Computed values

A sheet of C3NH5Br was studied in mBEEF (remark: doubtful), where its hole effective mass mh* harmonically averaged over directions equals 4.988 m_0.
Within DFT (PBEsol), PbRuO3 (Pnma) is found to have an a-axis length of 5.552 angstrom, a b-axis lattice constant of 7.713 angstrom, a c lattice constant of 5.640 angstrom, a density of 9.798 g/cc, a mean nearest-neighbour distance of 2.088 angstrom and a shortest Pb nearest-neighbour distance of 2.486 angstrom.
the europium nickel germanide EuNiGe3 (I4mm) was studied in DFT (PBEsol), where its density equals 7.970 g/cc, its mean nearest-neighbour distance equals 2.480 angstrom, its a-axis length equals 4.288 angstrom, its c lattice constant equals 9.711 angstrom and its mean Ni-site bond distance (CN = 5) equals 2.335 angstrom. As measured, it has a = 4.338, c = 9.895 Å (powder X-ray diffraction).
Within DFT (PBEsol), 2H delafossite CuAlO2 (under biaxial strain of +1% in the (10-10) plane) is found to have a ΔE vs. the undeformed cell of 2.551 meV/atom and an avg. in-plane stress (+ = tension) of 4.627 GPa.
the niobium tantalum germanide NbTaGe (I4/mmm) was studied in MS2 (remark: doubtful: it includes the strain energy of another functional's geometry), where its formation energy equals -0.4 eV/atom.
Within DFT (PBEsol), the Fe-Mn-Ni compound FeMn3Ni3 (R3m) (using the FePt3Ni3 cell parameters) is found to have a D(E) averaged from about 0.2 eV below to about 0.2 eV above EF of 1.344 states/eV per atom, a near-EF spin polarization of -1.07 % and a maximum local spin moment of 3.117 μB.
Ba2ScNbO6 (Amm2) (-4.5% biaxial strain in the (010) plane, other dimensions held) was studied in DFT (PBEsol) (remark: doubtful), where its hole effective mass mh* harmonically averaged over directions equals 0.770 m_0.
LaNi3PtIn6 (Amm2) was studied in SevenNet-0 (machine-learned potential), where its bulk modulus B0 equals 92 GPa.
cubic BaPbO3 (Pm-3m) was studied in WC, where its D(E) averaged from about 0.2 eV below to about 0.2 eV above EF equals 0.446 states/eV per atom.
Within DFT (PBEsol), the mercury bismuth iodide Hg3BiI3 (Pm) (-1.5% uniaxial strain parallel to [010]) is found to have a ΔE vs. the undeformed cell of 0.471 meV/atom and a σ (uniaxial, tension positive) of -0.256 GPa.
the Co-Pt-Cu-Al compound CoPtCu3Al3 (P4mm) (using the CoPtNi3Al3 cell parameters) was studied in r2SCAN meta-GGA, where its polycrystalline transverse sound velocity equals 2.912 km/s and its θD^el equals 426.7 K.
Ga5PAs2Sb2 (I-4m2) was studied in r2SCAN meta-GGA, where its cell volume per atom equals 25 Å^3/atom.